r2SCAN run on Ba3Ag2Zn3 [Cmcm] finished: reflectance at a wavelength of 450 nm = 59 %, reflectance at a wavelength of 550 nm = 64 %, reflectance at a wavelength of 633 nm = 68 %, reflectance at a wavelength of 650 nm = 69 %
r²SCAN+rVV10 run on Ba₂GaTiSe₅ [Cmc2₁, #36] finished: electron density-of-states effective mass = 0.39 m_0, electron effective density of states (Nc) at 300 K = 6.1e+18 per cm³, CB1–CB2 separation within the CBM spin channel = 0.35 eV, effective mass (holes) = 5.4 m_0, density of states effective mass of holes = 11 m_0, effective density of states in the valence band at 300 K = 8.6e+20 per cm³
r2SCAN run on Sc₅SbS₄ [Immm, #71], 121Sb Mössbauer spectroscopy finished: Sb IS vs. InSb = 1.48 mm/s, quadrupole coupling eQV_zz at the Sb site = 3.15 mm/s, principal component of the electric field gradient at the antimony site = -7.19 ×10²¹ V/m², Sb quadrupolar asymmetry parameter ηQ = 0.45
r²SCAN+rVV10 shifted to the HSE06 gap run on CsHg₂VCl₈ [P1̄, #2] finished: lowest photon energy with direct absorption coefficient α_dir ≥ 1 μm⁻¹ = 4.08 eV, computed blueshift of the absorption onset from the bandgap = 1.07 eV, lowest photon energy with direct absorption coefficient α_dir ≥ 10 μm⁻¹ = 4.41 eV, α at 589 nm (direct transitions only) = 0.00 per μm, limiting efficiency of a 0.5-micrometre-thick solar cell based on the direct absorption spectrum = 0.5 %
r²SCAN+rVV10 run on Tl₃Nd₂AcTe₆ [C2/m, #12] finished: effective mass of electrons at an angle of 3° to the crystallographic a axis = 0.37 m_0, effective mass of electrons along the crystallographic b axis = 0.53 m_0, electron effective mass in a direction tilted 3 degrees from the perpendicular to the ab plane = 1.9 m_0
r²SCAN+rVV10 run on LaAsSe [P2₁/m, #11] finished: CIE 1976 lightness = 66, colour parameter a* = 1, color parameter b* = -5, CIELAB chroma C* = 5
r2SCAN run on Cu₁₀Zn [C2/m, #12] finished: ε2 at 3 eV excluding the intraband (Drude) term = 6.5, ε2 at 5 eV excluding the intraband (Drude) term = 7.3
r²SCAN+U+rVV10 run on K₂TlMnI₆ [P1, #1] finished: density of states at the Fermi energy including spin-orbit interaction = 0.21 per eV per atom
r2SCAN run on YZn₁₁Si [C2/m, #12] finished: ρλ product along the least favorable axis = 19.7 ×10⁻¹⁶ Ω m²
r2SCAN run on Ti₆InSb [Pm3̄, #200] finished: principal component of the electric field gradient at the titanium site = 1.63 ×10²¹ V/m², Ti quadrupolar asymmetry parameter ηQ = 0.19, absolute value of eQV_zz/h at the titanium nucleus = 9.75 MHz, highest Ti NQR frequency = 2.08 MHz, principal component of the electric field gradient at the indium site = 0.00 ×10²¹ V/m², principal component of the electric field gradient at the antimony site = 0.00 ×10²¹ V/m²
r2SCAN run on Pt₃TeO₈ [P6₃mc, #186] finished: principal component of the electric field gradient at the tellurium site = -26.5 ×10²¹ V/m², Te quadrupolar asymmetry parameter ηQ = 0.00
r²SCAN+rVV10 run on rock-salt CaTe [Fm3̄m, #225] finished: modulus of elasticity in shear = 27.4 GPa, Young's modulus = 67.5 GPa, Poisson's ratio ν = 0.23, density ρ = 4.35 g/cm³, bulk modulus of elasticity = 41.6 GPa, A^U = 0.58 [measured: density = 4.33 g/cm³ (B1), bulk modulus = 41.8 GPa (high-pressure X-ray diffraction)]
r2SCAN run on La₄IrGe₂ [C2/m, #12] finished: magnetic moment = 0.04 μB per atom
r2SCAN run on YScCu₄ [Immm, #71] finished: average net Bader charge per Y atom = 1.66 e, average net Bader charge per Sc atom = 1.59 e, average net Bader charge per Cu atom = -0.81 e
HSE06 run on Li3Fe2(AsO4)3 [P21/c] finished: computed energy band gap = 4.02 eV
r2SCAN run on Ba2PtGaAl2 [P4mm] finished: average net Bader charge per Ba atom = 1.08 e, average net Bader charge per Pt atom = -3.09 e, average net Bader charge per Ga atom = -1.74 e, average net Bader charge per Al atom = 1.34 e
r2SCAN run on Cs₂RbPaF₈ [I4̄m2, #119] finished: principal component of the electric field gradient at the fluorine site = 5.05 ×10²¹ V/m², F quadrupolar asymmetry parameter ηQ = 0.05
r2SCAN run on Sc₃MoC₃ [Cmcm, #63] finished: volume-normalized absorption cross section of a small nanosphere in water (400–700 nm) = 16 μm²/μm³, volume-normalized absorption cross section of a small nanosphere in water (700–1350 nm) = 5.3 μm²/μm³
r2SCAN run on SrScZn17 [R3m] finished: average Bader volume of Sr = 17.5 Å^3, average Bader volume of Sc = 13.4 Å^3, average Bader volume of Zn = 15.7 Å^3
r²SCAN+rVV10 run on CH₂ClF [P2₁, #4] finished: single-crystal elastic constant C46 = 0.5 GPa
r2SCAN run on La₄IrSi [P2₁/m, #11], 193Ir Mössbauer spectroscopy finished: δIS (Ir, rel. to Ir metal) = 2.86 mm/s
r²SCAN+rVV10 run on C₂₂H₂₈Cd₂Cl₂N₄O₆ [P1̄, #2] finished: distance between the nearest cadmium and chlorine atoms = 2.57 Å
r2SCAN run on Hf3ZnAl3 [C2/m] finished: atomic volume = 18.1 Å³ per atom
r2SCAN run on K₂ZrNb₆Cl₁₈ [R3̄, #148] finished: potassium 3p occupation number per atom = 6.0, occupied K 3p band center relative to the valence band maximum = -15.50 eV, zirconium 4d occupation number per atom = 2.3, occupied Zr 4d band center relative to the valence band maximum = -3.88 eV, niobium 4d occupation number per atom = 3.7, occupied Nb 4d band center relative to the valence band maximum = -3.81 eV